DFT results

We ran MACE-MPA-0 (machine-learned potential) on Al3 Si2 Sr3 Zn1 (P6̄2m, #189) and found that its B_0 is 49 GPa.
When Ba1 S2 (Immm, #71) (+3.6% biaxial strain in the (010) plane) is calculated with r2SCAN, the calculated lowest direct band-gap energy E_dir is 1.573 eV.
We ran HSE06 on Nb3 Sb1 (Pm3̄n, #223) (at 4 GPa) (remark: doubtful) and found that its density of states N(E) averaged over approximately E_F ± 0.2 eV is 0.222 states/eV per atom.
When Ag2 Al3 Cu1 O6 (C2/m, #12) is calculated with r2SCAN, the mean Cu–neighbor distance (2 nearest neighbors) is 1.946 Å and the mean Ag–neighbor distance (2 nearest neighbors) is 2.069 Å.
When Mo4 Ta1 Ti1 W2 (R3̄m, #166) is calculated with HSE06, the calculated electronic band gap is 0.00 eV.
When InPdAu6 (I4/mmm) is calculated with PBEsol, the calculated electronic band gap is 0.00 eV.
When alpha-RbN₃ is calculated with r2SCAN, the ρ is 2.840 g/cm^3, the average nearest-neighbour interatomic distance is 1.657 Å, the length of lattice vector a is 6.314 Å, the lattice constant c is 7.478 Å and the average Rb-site bond length (8 nearest neighbors) is 3.097 Å. Experiment gives it a density of 2.79 g/cm³ (tetragonal, 298 K) and a = 6.308, c = 7.537 Å (tetragonal F5_2).
When Sc2AsO (R-3m) is calculated with PBEsol, the Debye temperature Θ_D from the average sound velocity is 492.4 K.
When Si1 V5 (R3̄m, #166) is calculated with SevenNet-0 (machine-learned potential) (remark: doubtful: the cells may differ in a second way, such as a distortion that only some of them made, so their differences needn't come from the stated change; without LO-TO splitting), the highest optical phonon frequency at Γ is 452 cm^-1.
We ran r2SCAN on Sn2Si3Ge3 (Pm) and found that its V/N is 24.4 Å³/atom.
When Be2 Cd2 S3 Se1 (R3m, #160) (-1.5% uniaxial strain along [1-100]) is calculated with PBEsol (remark: without LO-TO splitting), the highest optical phonon frequency at Γ is 613 cm^-1.
We ran AM05 on Hg2 Mg2 S3 Te1 (Cmmm, #65) and found that its calculated electronic band gap is 0.00 eV.
We ran r2SCAN on Pd1 Se1 Sr2 (R3̄m, #166) (on the lattice of Ba2PdSe) and found that its average nearest-neighbour interatomic distance is 3.286 Å and its average Sr-site bond length (6 nearest neighbors) is 3.292 Å.
When As2 Cd2 K1 Rb1 (P3̄m1, #164) is calculated with r2SCAN (remark: without LO-TO splitting), the highest optical phonon frequency at Γ is 194 cm^-1.
When BaAg2Br8 (I422) (-1% uniaxial strain along [110]) is calculated with PBEsol, the calculated electronic band gap is 0.00 eV.
When antiferrodistortive SrTiO₃ is calculated with rigid-ion Morse (force field) (remark: doubtful: the result may have an error that comes from the set-up or the analysis; without LO-TO splitting), the highest optical phonon frequency at Γ is 689 cm^-1. Experimentally, SrTiO3 (cubic perovskite, Pm-3m) has a highest zone-centre phonon of 544 cm⁻¹ (single crystal, 300 K, infrared ellipsometry).
When B2 CoSi (-0.5% uniaxial strain along [001]) is calculated with HSE06, the net magnetization is 0.47 μB per atom.
When Ag8 Al1 (I4/mmm, #139) (+3% biaxial strain in the (110) plane) is calculated with rev-vdW-DF2, the density of states N(E) averaged over approximately E_F ± 0.2 eV is 0.279 states/eV per atom.
When Ge1 Sc2 Se1 (R3̄m, #166) (+2.25% shear strain between [0001] and [1-100]) is calculated with HISS, the lowest Γ-point phonon frequency excluding acoustic modes (imaginary reported as negative) is 133.2 cm^-1.
When Al1 N1 O2 Zn2 (Cmc2₁, #36) is calculated with r2SCAN+D3(BJ), the conduction-band effective mass is 0.27 m₀.
When MgInAlO4 (R3m) (+3% uniaxial strain along [0001], other dimensions held) is calculated with MS0, the strain-induced change in total energy is 8.124 meV/atom and the σ (uniaxial, tension positive) is 7.943 GPa.
We ran HISS+SOC on Mg3 Se4 Zn1 (R3̄m, #166) and found that its conduction-band effective mass is 0.27 m₀.
We ran r2SCAN on Ag1 Ba1 Ge1 (P4/nmm, #129) and found that its ρ_ph(300 K) in the ab plane is 48.47 uOhm cm, its c-axis resistivity due to electron-phonon scattering at 300 K is 781.9 uOhm cm, its electron-phonon coupling constant λ is 0.583 and its electronic mean free path ℓ at 300 K is 3.299 nm.
We ran PBEsol on S3 Te2 Zn5 (C2, #5) (-3% uniaxial strain along [010]) and found that its strain-induced change in total energy is 3.103 meV/atom and its σ (uniaxial, tension positive) is -1.430 GPa.
When Ba1 Cd3 Pt1 (I4mm, #107) is calculated with PBEsol, the V/N is 25.0 Å³/atom.
We ran PET-OMAD-S (machine-learned potential) on Ca1 Cs2 Se2 (Ibam, #72) (remark: without LO-TO splitting) and found that its highest optical phonon frequency at Γ is 271 cm^-1.
We ran PET-OMat-S (machine-learned potential) on Al1 Fe2 Pd2 (R3̄m, #166) and found that its V/N is 13.7 Å³/atom.
When YAgS2 (P2/m) is calculated with rMS-RPBEl, the formation energy per atom is -1.31 eV per atom.
We ran PBEsol+D3 on Au3 Sb1 Se4 (I4̄2m, #121) and found that its density of states N(E) averaged over approximately E_F ± 0.2 eV is 0.419 states/eV per atom.
When In1 N4 Sc2 Y1 (Cm, #8) is calculated with PBEsol, the V/N is 12.3 Å³/atom.
When Pd7 V1 (I4/mmm, #139) (+2% uniaxial strain along [110], other dimensions held) is calculated with r2SCAN+rVV10, the density of states N(E) averaged over approximately E_F ± 0.2 eV is 0.907 states/eV per atom.
When chalcopyrite ZnGeP₂ (I4̄2d, #122) (+1% biaxial strain in the (110) plane) is calculated with r2SCAN, the static relative permittivity is 12.4. When unstrained ZnGeP2 (chalcopyrite, I-42d) is measured, the static permittivity is 11.48.